Simulation summary

DFT-r2SCAN gives VS (No. 187) a volume of 13.1 Å^3/atom. Measurements on VS (P63/mmc) find a volume of 14.21 Å³/atom (diffraction).